[PBEsol] monoclinic Nb₄NiPt (P2/m): volume = 16 Å^3/atom
[PET-OMat-S (machine-learned potential)] orthorhombic TiMo₂Si₆ (C222): volume = 14 Å^3/atom
[r²SCAN] CoNi6Sb (P4/mmm): volume = 12 Å^3/atom
[PBEsol] cubic ordered Cs₀.₅Rb₀.₅NbN₂ (F4̄3m): volume = 22 Å^3/atom
[r²SCAN] monoclinic Li₂UBr₆ (C2/m): volume = 30 Å^3/atom
[r²SCAN] trigonal RbMgCrF₆ (P312): volume = 16 Å^3/atom
[PBEsol] K2LiSb (Cmcm): volume = 35 Å^3/atom
[r²SCAN] rhombohedral LaYO₂ (R3̄m): volume = 21 Å^3/atom
[PET-OMAD-S (machine-learned potential)] orthorhombic CaPdZn₂Ge (Imm2): volume = 18 Å^3/atom
[PBEsol] orthorhombic Pd₆AgGa₂ (Fmmm): volume = 15 Å^3/atom
[PBEsol] monoclinic Ag₂HgGeS₂Te₂ (C2): volume = 26 Å^3/atom
[r²SCAN] tetragonal Ti₅WCo₄ (P4/mmm): volume = 14 Å^3/atom
[PBEsol] orthorhombic Y₃Pt (Pnma): volume = 27 Å^3/atom
[HSE06] orthorhombic NaLi₂AgI₄ (Aem2): volume = 36 Å^3/atom
[PET-OMat-S (machine-learned potential)] hexagonal ScRuSi: volume = 16 Å^3/atom
[PBEsol] orthorhombic HfVGe (Fmmm) (remark: doubtful: it relaxed to a cell whose proportions differ from the given one's by over 8%): volume = 16 Å^3/atom
[r2SCAN+rVV10] orthorhombic Co₃Ni (Pmmn): volume = 10 Å^3/atom
[MACE-MPA-0 (machine-learned potential)] monoclinic Zr₆C₄NO (C2/m): volume = 13 Å^3/atom
[LDA] cubic ordered Li₂BeSn₀.₇₅Ge₀.₂₅ (P4̄3m): volume = 13 Å^3/atom
[MS1] cubic Pd₃Al (Pm3̄m): volume = 14 Å^3/atom
[r2SCAN+D3(BJ)] tistarite (Ti₂O₃): volume = 10 Å^3/atom; vs experiment: volume = 10.53 Å³/atom (diffraction)
[r2SCAN+rVV10] Ti2ZrNi4Si4 (Immm): volume = 13 Å^3/atom
[r²SCAN] rhombohedral CdSnO₃ (R3c): volume = 12 Å^3/atom
[LDA] trigonal BiSeBr (P3m1): volume = 29 Å^3/atom